Simulation summary

Compound; Symmetry; System; Method; Result; measured
AuAgCd2; Pmm2; -; PBEsol; "lattice parameter a 3.135 Å; unit-cell parameter b 4.751 Å; unit-cell parameter c 4.875 Å; theoretical density 12.11 g cm⁻³; mean nearest-neighbor separation 2.874 Å"; -
PdPtTe2; P-3m1; at 2 GPa; PBEsol; "lattice parameter a 4.183 Å; unit-cell parameter c 5.574 Å; theoretical density 10.95 g cm⁻³; mean nearest-neighbor separation 2.776 Å; shortest Pd nearest-neighbour distance 2.787 Å; longest Pd bond length in the first coordination shell 2.804 Å"; -
HfSnSi; #43; under an applied pressure of 1.5 GPa; PBE; "lattice parameter a 5.394 Å; unit-cell parameter b 9.411 Å; unit-cell parameter c 9.076 Å; theoretical density 9.379 g cm⁻³; mean nearest-neighbor separation 2.797 Å; ⟨d_NN⟩ (Sn site, 14-fold coordination) 3.135 Å"; -
Na2Cr9O19; #12; -; PBE+U; "lattice parameter a 12.19 Å; unit-cell parameter b 3.824 Å; unit-cell parameter c 15.04 Å; lattice parameter β (conventional cell) 104.4 degrees"; -
HfZr2N3; P-3m1; -; PBEsol; "lattice parameter a 3.201 Å; unit-cell parameter c 7.877 Å; theoretical density 9.574 g cm⁻³; mean nearest-neighbor separation 2.251 Å; shortest N nearest-neighbour distance 2.237 Å; longest N bond length in the first coordination shell 2.299 Å"; -
ordered W0.5Mo0.5S0.5Se1.5; #156; -; PBE+D3(BJ); "lattice parameter a 3.245 Å; unit-cell parameter c 12.60 Å; theoretical density 7.929 g cm⁻³; mean nearest-neighbor separation 2.490 Å; shortest W nearest-neighbour distance 2.419 Å; longest W bond length in the first coordination shell 2.537 Å"; -
ordered Sn0.25Si0.75O2; #5; uniaxially strained by +0.5% along [001]; LDA; "lattice parameter a 7.007 Å; unit-cell parameter b 6.949 Å; unit-cell parameter c 7.112 Å; theoretical density 3.174 g cm⁻³; mean nearest-neighbor separation 1.645 Å; shortest Si nearest-neighbour distance 1.612 Å"; -
zincblende hafnium carbide; -; -; PBEsol; "lattice parameter a 4.995 Å; theoretical density 10.15 g cm⁻³; mean nearest-neighbor separation 2.163 Å; shortest Hf nearest-neighbour distance 2.163 Å; longest Hf bond length in the first coordination shell 2.163 Å"; HfC (rock salt, Fm-3m): density = 12.67 g/cm³ (theoretical density)
ErNi4B; #191; -; PBE; "lattice parameter a 4.940 Å; unit-cell parameter c 6.934 Å"; a = 4.957, c = 6.932 Å (295 K, powder XRD)
ordered HgS0.5Te0.25Se0.25; #115; +1.2% equibiaxial strain in (110); PBEsol; "lattice parameter a 4.317 Å; unit-cell parameter c 24.64 Å; theoretical density 7.763 g cm⁻³; mean nearest-neighbor separation 2.618 Å; shortest Te nearest-neighbour distance 2.790 Å; longest Te bond length in the first coordination shell 2.793 Å"; -
Zr2CSn MAX phase; -; -1.5% equibiaxial strain in (0001); r2SCAN; "lattice parameter a 3.329 Å; unit-cell parameter c 14.81 Å; theoretical density 7.320 g cm⁻³; mean nearest-neighbor separation 2.502 Å; shortest C nearest-neighbour distance 2.302 Å; longest C bond length in the first coordination shell 2.302 Å"; unstrained Zr2CSn (P63/mmc): a = 3.36, c = 14.6 Å, density = 7.16 g/cm³
B2PSb; #160; -; r2SCAN; "lattice parameter a 3.469 Å; unit-cell parameter c 17.08 Å; theoretical density 4.880 g cm⁻³; mean nearest-neighbor separation 2.033 Å"; -